Calculated properties

tetragonal CeC2 (I4/mmm) | r2SCANh | formation energy from the elements: -0.37 eV per atom; vs experiment: formation enthalpy = -97.069 kJ/mol (298 K)
B4 W1 (#194) | r2SCAN+rVV10 | formation energy from the elements: -0.25 eV per atom
CuB2O4 (I-42d) | HSEsol | formation energy from the elements: -2.14 eV per atom
Heusler Ru₂MnSi | PBE+D3 | formation energy from the elements: -0.51 eV per atom
C15 LuRh2 (Fd-3m) | r2SCANh | formation energy from the elements: -0.84 eV per atom
antifluorite Na2S (Fm-3m) | revPBE | formation energy from the elements: -1.05 eV per atom; vs experiment: formation enthalpy = -372 kJ/mol (cubic, 298 K)
Eu1 P2 Zn2 (#164) | LAK | formation energy from the elements: -0.84 eV per atom
C15 ZrCo₂ | PBE | formation energy from the elements: -0.33 eV per atom; vs experiment: formation enthalpy = -107 kJ/mol (298 K, direct synthesis calorimetry)
K3Cu3Th2S7 (Cmcm) | optB88-vdW | formation energy from the elements: -1.46 eV per atom
B1 Re3 (#63) | r2SCAN+D4 | formation energy from the elements: -0.24 eV per atom
1T-NiTe₂ (#164) | revTPSS | formation energy from the elements: -0.23 eV per atom; vs experiment: formation enthalpy = -21 kcal/mol (298 K)
ICl (P21/c) | optB88-vdW | formation energy from the elements: -0.27 eV per atom; vs experiment: formation enthalpy = -0.173 eV/atom (298 K)
bowieite (Rh₂S₃) | PET-MAD (a learned potential that was trained on r2SCAN), at its own relaxed structure and not DFT's | formation energy from the elements: -0.62 eV per atom; vs experiment: formation enthalpy = -262.47 kJ/mol, or -0.54406 eV/atom (298 K)
WOCl4 (I4) | PBEsol | formation energy from the elements: -1.26 eV per atom; vs experiment: formation enthalpy = -671 kJ/mol (298 K)
2-MnP₄ (#2) | LAK | formation energy from the elements: -0.16 eV per atom
RbBiGeS4 (P21/c) | r2SCANh | formation energy from the elements: -0.76 eV per atom